First-principles data

Li₂AsTaO₆ (space group R3, rhombohedral)
functional: GGA-PBEsol
harmonic average of the effective mass of holes over crystal directions: 3.673 m₀

Al₈P₂As₃Sb₃ (space group P3m1, trigonal)
functional: MACE-MPA-0 (machine-learned potential)
lowest zone-center optical phonon frequency (negative if imaginary): 31.24 cm⁻¹

cubic potassium aluminate
functional: PET-OMAD-S (machine-learned potential)
volume: 16 Å3/atom
lab value: KAlO2 (Pbca): volume = 14.35 Å³/atom (diffraction)

Co₂RhPt (space group P3m1, trigonal)
functional: GGA-PBE
formation enthalpy: 0.1 eV atom⁻¹

W₃TaO₈ (space group P2/m, monoclinic)
functional: WC
calculated band-gap energy: 0.0 eV

LiCd2 (space group P6/mmm)
functional: PBE+D3(BJ)
D(E) averaged from about 0.2 eV below to about 0.2 eV above EF: 0.278 states/eV per atom
average band velocity magnitude at EF: 10.85 10⁵ m/s

Na₃NbO₈ (space group I-42m, tetragonal), +2% isotropic strain within the (001) plane
functional: PW91
effective mass of electrons: 2.41 m₀

CdHgSSe (space group P3m1, trigonal)
functional: PBEsol0
calculated band-gap energy: 1.2 eV

2H-tungsten diselenide (space group P6₃/mmc, hexagonal), +1.6% isotropic strain within the (0001) plane
functional: DFT-LDA
strain energy: 7.085 meV atom⁻¹
mean in-plane stress σ∥ (positive = tensile): 3.736 GPa

copper(II) bromide (CuBr₂) (space group C2/m, monoclinic), +1.6% (001) biaxial strain, out-of-plane dimension fixed
functional: r²SCAN+D3(BJ)
D(E) averaged from about 0.2 eV below to about 0.2 eV above EF: 0.734 states/eV per atom
average band velocity magnitude at EF: 3.187 10⁵ m/s
strain energy: 2.765 meV atom⁻¹
mean in-plane stress σ∥ (positive = tensile): 1.175 GPa

HfTi₃Si₄ (space group Pm, monoclinic), [010] axis strained uniaxially by +2%
functional: revPBE
D(E) averaged from about 0.2 eV below to about 0.2 eV above EF: 0.305 states/eV per atom
strain energy: 3.562 meV atom⁻¹
uniaxial stress (+ tensile, − compressive): 3.643 GPa

W₂Mo (space group P-3m1, trigonal), -0.75% isotropic strain within the (0001) plane
functional: GGA-PBEsol
volume: 15 Å3/atom

Hf₄Nb₂CN₅ (space group P-3m1, trigonal)
functional: r²SCAN
D(E) averaged from about 0.4 eV below to about 0.4 eV above EF: 0.221 states/eV per atom

AuSb, sheet
functional: PBE+D3(BJ)
calculated band-gap energy: 0.0 eV

BaCd₄La (space group F-43m, cubic)
functional: r²SCAN
remark: doubtful: it includes the strain energy of another functional's geometry
formation enthalpy: -0.3 eV atom⁻¹

tellurium-I, [1-100] axis strained uniaxially by +2%
functional: DFT-LDA
volume: 32 Å3/atom
lab value: unstrained Te (P3121): volume = 34.00 Å³/atom (diffraction)

Li₂ZnSnS₄ (space group I-4, tetragonal)
functional: vdW-DF-cx
calculated minimum direct energy gap: 2.057 eV
lab value: Li2ZnSnS4 (Pc): band gap = 2.87 eV (powder, diffuse reflectance)

PtNi₃ (space group Pmmm, orthorhombic), [010] axis strained uniaxially by +0.8%
functional: GGA-PBEsol
cell length a: 2.592 angstrom
lattice constant b: 3.546 angstrom
c lattice constant: 5.093 angstrom
D_calc: 13.17 g cm⁻³
nearest-neighbor distance averaged over all atoms: 2.468 angstrom
shortest Ni–neighbor distance in the first coordination shell: 2.410 angstrom

HfTiMo₂Si₄ (space group Pm, monoclinic)
functional: PET-OMat-S (machine-learned potential)
lowest zone-center optical phonon frequency (negative if imaginary): 127.9 cm⁻¹

Fe₅PtNi₄ (space group P4/mmm, tetragonal), shear strain of +5.4% between the [100] and [001] directions
functional: DFT-LDA
magnetic moment: 1.6 μ_B/atom

NiCu2Al (space group P2/m)
functional: PET-OMat-S (machine-learned potential)
remark: without LO-TO splitting
ω_max(Γ): 328 cm⁻¹

MgAg₂V₂F₁₄ (space group C2/m, monoclinic)
functional: PBE+U
magnetic moment: 0.0 μ_B/atom

LaAlTa₂O₈ (space group P2, monoclinic)
functional: MACE-MPA-0 (machine-learned potential)
remark: without LO-TO splitting
ω_max(Γ): 810 cm⁻¹

Mn₂P₂S₃Se₃ (space group Cm, monoclinic)
functional: DFT-LDA
formation enthalpy: -0.4 eV atom⁻¹

SrAuAs (space group P6₃/mmc, hexagonal), +1.5% isotropic strain within the (10-10) plane
functional: r²SCAN
volume: 25 Å3/atom

half-Heusler IrMnSb
functional: revPBE
D(E) averaged from about 0.2 eV below to about 0.2 eV above EF: 0.480 states/eV per atom
average band velocity magnitude at EF: 4.318 10⁵ m/s
spin polarisation of the electronic states near the Fermi level: 44.66 %
highest spin moment of any atom: 3.284 μB

wurtzite cadmium sulphide, [11-20] axis strained uniaxially by +1%
functional: PET-MAD-S 1.6 (machine-learned potential)
volume: 25 Å3/atom
lab value: unstrained CdS (P63mc): volume = 25.12 Å³/atom (diffraction)

K3NbO8 (space group I-42m)
functional: GGA-PBE
formation enthalpy: -1.4 eV atom⁻¹

BaPb (space group Cmcm, orthorhombic), +1.6% (001) biaxial strain, out-of-plane dimension fixed
functional: GGA-PBE
calculated band-gap energy: 0.0 eV

Ga₅Al₃N₈ (space group P3m1, trigonal), [1-100] axis strained uniaxially by -0.5%
functional: GGA-PBEsol
effective mass of electrons: 0.23 m₀

CsVBr₃ (space group P6₃/mmc, hexagonal), +3% isotropic strain within the (0001) plane
functional: GGA-PBEsol
relative change in the (0001) interplanar spacing: -0.792 %

ZrMoSiN (space group R3m)
functional: r²SCAN
formation enthalpy: -0.6 eV atom⁻¹